HSE06 run on tetragonal MgLa₂InN (P4/mmm) finished: lowest optical phonon at the zone centre (negative if imaginary) = 39.02 cm⁻¹
PBEsol run on tetragonal CsMg₄As₃ (P4/mmm) finished: volume = 26.4 Å³ per atom
HSE06 run on cubic Zr₃MnO (Pm3̄m), uniaxial strain ∥ [110]: -3%, transverse dimensions constant finished: lowest optical phonon at the zone centre (negative if imaginary) = 155.2 cm⁻¹
rVV10 run on monoclinic HfTa₂Pt₂S₁₀ (C2/m), (100)-plane biaxial strain: -1.5% finished: density of states within about 0.4 eV of the Fermi level = 0.300 states/eV per atom, energy relative to the unstrained cell = 3.349 meV/atom, mean in-plane stress, positive in tension = -1.749 GPa
r²SCAN run on rhombohedral Si₄GeSn₃ (R3m), (0001)-plane biaxial strain: -1% finished: lattice constant a = 4.102 Å, lattice constant c = 41.47 Å, density = 4.460 g/cm³, mean distance to the nearest neighbour = 2.488 Å, shortest distance from Sn to its first shell of neighbours = 2.549 Å, longest distance from Sn to its first shell of neighbours = 2.708 Å
PBEsol run on trigonal LiTlGeF₆ (P312) finished: elastic Debye temperature = 217.1 K
r²SCAN run on rhombohedral InGa₃PAs₃ (R3m), uniaxial strain ∥ [11̄00]: +3%, transverse dimensions constant finished: mean distance to the nearest neighbour = 2.474 Å, shortest distance from As to its first shell of neighbours = 2.452 Å, longest distance from As to its first shell of neighbours = 2.588 Å
AM05 run on orthorhombic Ba₂Sr₃Pd (Immm), (001)-plane biaxial strain: -2.4%, cell clamped out of plane finished: density of states within about 0.2 eV of the Fermi level = 0.944 states/eV per atom
r2SCAN+rVV10 run on B19 TiAu (Pmma), +0.5% biaxial strain in the (001) plane finished: volume = 16.7 Å³ per atom [observed: unstrained TiAu (Pm-3m): volume 17.23 Å³/atom (diffraction)]
LDA run on MgTi2Pd3 (P4/mmm) finished: formation energy = -0.62 eV per atom
r²SCAN run on orthorhombic CuAg (Pmmn) finished: density of states within about 0.2 eV of the Fermi level = 0.302 states/eV per atom, mean Fermi velocity = 10.85 10⁵ m/s, shear modulus (Hill average) = 29.21 GPa, Young's modulus (Hill average) = 81.30 GPa, Poisson's ratio (Hill average) = 0.392, longitudinal speed of sound in a polycrystal = 4.095 km/s
optPBE-vdW run on tetragonal Ga₂S₂Te (I4₁md) finished: volume = 26.7 Å³ per atom
r²SCAN run on tetragonal GaAl₄As₅ (I4̄m2) finished: lowest optical phonon at the zone centre (negative if imaginary) = 70.09 cm⁻¹, mean electronic relative permittivity = 8.771, long-wavelength refractive index (mean over directions) = 2.962
PBEsol run on hexagonal CdScAu₂Si₂ (P6̄m2) (remark: without LO-TO splitting) finished: highest zone-center phonon frequency = 339 cm⁻¹
M06-2X run on tellurobismuthite (Bi₂Te₃) finished: calculated band gap = 3.27 eV [observed: band gap 0.13 eV (tetradymite-type, 300 K)]
r²SCAN run on K2Mg2PAs (P4mm) finished: lowest optical phonon at the zone centre (negative if imaginary) = 101.4 cm⁻¹, mean lattice thermal conductivity at 300 K = 4.164 W/(m K), lattice thermal conductivity across the c axis at 300 K = 5.340 W/(m K), lattice thermal conductivity along the c axis at 300 K = 1.813 W/(m K), mean lattice thermal conductivity at 300 K with a single isotope of each element = 4.224 W/(m K)